Computed values

r2SCAN+rVV10 predicts that 2H-WSSe (space group P63mc) has a density of 8.481 g/cm³, a mean distance to the nearest neighbour of 2.462 Å, a lattice constant a of 3.260 Å, a lattice constant c of 12.54 Å and a mean distance from the W site to its 6 nearest neighbours of 2.485 Å.
r²SCAN gives α-AgSbS2 (space group C2/c) (started as Cc) a density of 5.043 g/cm³, a mean distance to the nearest neighbour of 2.455 Å, a lattice constant a of 12.78 Å, a lattice constant b of 4.617 Å, a lattice constant c of 13.26 Å and a β of the conventional cell of 98.62 °. Experiment gives it a density of 5.26 g/cm³ (miargyrite) and a = 12.859, c = 13.227 Å (295 K, powder XRD, on the paper's own axes).
GGA-PBEsol gives Fe3CoMnNi (space group P4mm, tetragonal) a density of 8.654 g/cm³, a mean distance to the nearest neighbour of 2.405 Å, a lattice constant a of 2.782 Å, a lattice constant c of 8.432 Å and a mean distance from the Mn site to its 14 nearest neighbours of 2.569 Å.
HSE06+D3 predicts that Sn2S3Se (space group Pm) has a density of 4.650 g/cm³ and a mean distance to the nearest neighbour of 2.579 Å.
r²SCAN predicts that Ca8CoNi3 (space group Pm) has a density of 2.599 g/cm³, a mean distance to the nearest neighbour of 2.700 Å, a lattice constant a of 6.075 Å, a lattice constant b of 3.978 Å, a lattice constant c of 14.69 Å and a β of the conventional cell of 90.17 °.
r²SCAN predicts that Cu2ZnGeTe3Se (space group P1, triclinic) (P1 order with 42% unlike pairs) has a density of 5.845 g/cm³, a mean distance to the nearest neighbour of 2.491 Å, a lattice constant a of 7.213 Å, a lattice constant b of 7.233 Å and a lattice constant c of 8.378 Å.
r2SCAN+D3(BJ) gives In4Bi2Se9 (space group P-1, triclinic) a density of 6.571 g/cm³, a mean distance to the nearest neighbour of 2.723 Å, a lattice constant a of 6.960 Å, a lattice constant b of 6.963 Å, a lattice constant c of 9.854 Å and a mean distance from the In site to its 6 nearest neighbours of 2.809 Å.
r²SCAN gives Lu2GeO2 (space group I4/mmm, tetragonal) a density of 8.475 g/cm³, a mean distance to the nearest neighbour of 2.406 Å, a lattice constant a of 3.696 Å, a lattice constant c of 13.04 Å and a mean distance from the Lu site to its 4 nearest neighbours of 2.165 Å.
r2SCAN+D3(BJ) predicts that Sc4SSe3Te2 (space group R3m, rhombohedral) has a density of 4.587 g/cm³, a mean distance to the nearest neighbour of 2.691 Å, a lattice constant a of 3.926 Å, a lattice constant c of 57.27 Å and a mean distance from the Sc site to its first shell of neighbours of 2.750 Å.
r²SCAN predicts that Au (gold) (-2.4% uniaxial strain along [110]) has a density of 18.65 g/cm³, a mean distance to the nearest neighbour of 2.848 Å and a shortest distance from Au to its first shell of neighbours of 2.848 Å. Experimentally, unstrained Au (fc cubic, Fm-3m) has a density of 19.3 g/cm³ (293 K).
HSE06 gives CaMgPb2P4 (space group I-4, tetragonal) a density of 4.402 g/cm³, a mean distance to the nearest neighbour of 2.616 Å, a lattice constant a of 6.214 Å, a lattice constant c of 11.78 Å and a mean distance from the Pb site to its 4 nearest neighbours of 2.604 Å.
GGA-PBEsol gives Ti2O3 (space group Ia-3) a density of 4.567 g/cm³, a mean distance to the nearest neighbour of 1.997 Å, a lattice constant a of 9.421 Å and a mean distance from the Ti site to its 6 nearest neighbours of 2.035 Å. When Ti2O3 (corundum type, R-3c) is measured, the density is 4486 kg/m³.
r²SCAN predicts that In4AsSb3 (space group Amm2, orthorhombic) has a density of 5.568 g/cm³ and a mean distance to the nearest neighbour of 2.748 Å.
r²SCAN gives CoNiS3 (space group R-3, rhombohedral) a density of 4.950 g/cm³, a mean distance to the nearest neighbour of 2.238 Å, a lattice constant a of 5.720 Å, a lattice constant c of 15.19 Å and a mean distance from the S site to its 4 nearest neighbours of 2.271 Å.
r²SCAN predicts that SrCuMn2F8 (space group Cmmm, orthorhombic) (remark: doubtful) has a density of 4.066 g/cm³, a mean distance to the nearest neighbour of 2.079 Å, a lattice constant a of 6.895 Å, a lattice constant b of 7.307 Å, a lattice constant c of 6.696 Å and a mean distance from the Mn site to its 6 nearest neighbours of 2.111 Å.
r²SCAN gives W5Nb (space group P4/mmm) a density of 17.24 g/cm³, a mean distance to the nearest neighbour of 2.755 Å, a lattice constant a of 3.187 Å, a lattice constant c of 9.601 Å and a mean distance from the Nb site to its 8 nearest neighbours of 2.789 Å.